DFT results

When rhombohedral CaGeO$_{3}$ in R$\bar{3}$c is calculated with HSE06, the atomic volume is 10 Å^3/atom. Measurements on CaGeO3 (Pnma) find a volume of 10.32 Å³/atom (diffraction).
When tetragonal VH$_{2}$ in I4/mmm is calculated with r2SCAN, the highest Γ-point phonon frequency without LO–TO splitting is 1331 cm-1, the wavenumber of the softest optical phonon is 1084 cm-1 and the vibrational frequency of hydrogen moving in phase with its own copies is 1202 cm-1.
When orthorhombic CaNiIn$_{4}$ in Cmcm is calculated with r2SCAN, the mass per unit volume is 6.90 g/cm³, the decomposition energy ΔE$_{d}$ (compound minus competing phases) is 14 meV/atom, the cohesive energy E$_{c}$ is 3.10 eV per atom and the DOS at the Fermi level is 0.33 per eV per atom.
We ran r2SCAN on orthorhombic AcAlGeO$_{5}$ in Pbam and found that its theoretical smallest valence-to-conduction band separation at the same k-point is 3.65 eV.
We ran r2SCAN on orthorhombic LuCo$_{3}$O$_{6}$ in Pnma and found that its formation energy from the elements is -1.9 eV per atom.
We ran r2SCAN+rVV10 on cubic EuCl$_{2}$ in Fm$\bar{3}$m and found that its largest atomic magnetic moment is 6.90 Bohr magnetons, its saturation magnetization is 1.00 T and its E(lowest non-FM order) − E(FM) is 2 meV per magnetic atom.
When monoclinic NaSbSe$_{2}$ in Pc is calculated with HSE06, the theoretical E$_{g}$ is 0.9 eV. Experimentally, NaSbSe2 (Fm-3m) has a band gap of 1.3 eV (298 K, approximate).
We ran PBE on orthorhombic MnAs$_{2}$ in Pnnm and found that its total magnetic moment per atom is 0.3 Bohr magnetons per atom.
We ran r2SCAN+D4 on tetragonal Ho$_{4}$O$_{5}$Br$_{2}$ in P$\bar{4}$m2 and found that its formation energy from the elements is -3.5 eV per atom.
We ran PBEsol on tetragonal Pt$_{4}$Ag$_{4}$Cd in I4/mmm and found that its logarithmic average phonon frequency ω$_{log}$ is 11.4 meV and its electron–phonon coupling constant times mean square phonon energy is 24 meV².
We ran HSE06 on orthorhombic LiSbS$_{2}$ in Pmn2$_{1}$ and found that its formation energy from the elements is -0.7 eV per atom.
When trigonal RbLiCrO$_{4}$ in P31c is calculated with r2SCAN (remark: without LO-TO splitting), the top zone-centre optical mode is 992 cm-1.
We ran r2SCAN on ZrO2 in P21/m (temperature: 600) and found that its r2SCAN BTE 4ph share of heat-carrying phonon scattering at T = 600 K is 8 % and its cutoff MFP giving half of the total lattice thermal conductivity at 600 K by the BTE with the r2SCAN meta-GGA is 14.0 nm.
When trigonal Tl$_{2}$CdAs$_{2}$Te$_{5}$ in P3m1 is calculated with HSE06 with spin-orbit coupling, the HSE06 VBM valley splitting is 83 meV and the E$_{g}$^dir − E$_{g}$ (HSE06+SOC) is 0.28 eV.
When FePdBe2 in I4/mmm is calculated with r2SCAN, the mass per unit volume is 7.07 g/cm³, the decomposition energy ΔE$_{d}$ (compound minus competing phases) is 149 meV/atom, the cohesive energy E$_{c}$ is 4.32 eV per atom and the DOS at the Fermi level is 0.25 per eV per atom.
When tetragonal HfNbTe in P4/nmm is calculated with optB88-vdW, the formation energy from the elements is -0.4 eV per atom.
We ran r2SCAN+rVV10 on rhombohedral MnCl$_{3}$ in R3 and found that its formation energy from the elements is -1.4 eV per atom.
When Ta₂OsPtSn₂ in I4̄2d is calculated with r2SCAN, the total magnetic moment per atom is 0.0 Bohr magnetons per atom.
We ran HSE06 on rhombohedral AgScSe$_{2}$ in R$\bar{3}$m and found that its theoretical smallest valence-to-conduction band separation at the same k-point is 2.58 eV, its mass per unit volume is 5.83 g/cm³ and its decomposition energy ΔE$_{d}$ (compound minus competing phases) is 41 meV/atom. In the lab, AgScSe2 (orthorhombic, AgErSe2 type, P212121) shows a density of 5.33 g/cm³ (X-ray density).
When trigonal Tl$_{3}$In$_{3}$TeS$_{2}$ in P31m is calculated with r2SCAN+rVV10, the atomic volume is 29 Å^3/atom.
When tetragonal AgAlS$_{2}$ in P$\bar{4}$m2 is calculated with r2SCAN, the electron effective mass m* is 0.26 m_e.
We ran r2SCAN on NiCu2Zn in P4/mmm and found that its total magnetic moment per atom is 0.0 Bohr magnetons per atom.
We ran r2SCAN+rVV10 on triclinic Si$_{7}$AsH$_{7}$ in P1 and found that its mass per unit volume is 2.01 g/cm³, its decomposition energy ΔE$_{d}$ (compound minus competing phases) is 40 meV/atom and its cohesive energy E$_{c}$ is 3.52 eV per atom.
When rhombohedral Ca$_{2}$AlSiH$_{2}$ in R3m is calculated with the learned potential PET-MAD, at its own relaxed structure and not DFT's, the volume V after geometry optimisation with a machine-learned force field is 18.58 Å^3/atom, the MLFF-predicted E$_{form}$ after MLFF relaxation is -0.486 eV per atom and the MLIP energy above competing phases (MLIP-relaxed structures) is 76 meV/atom.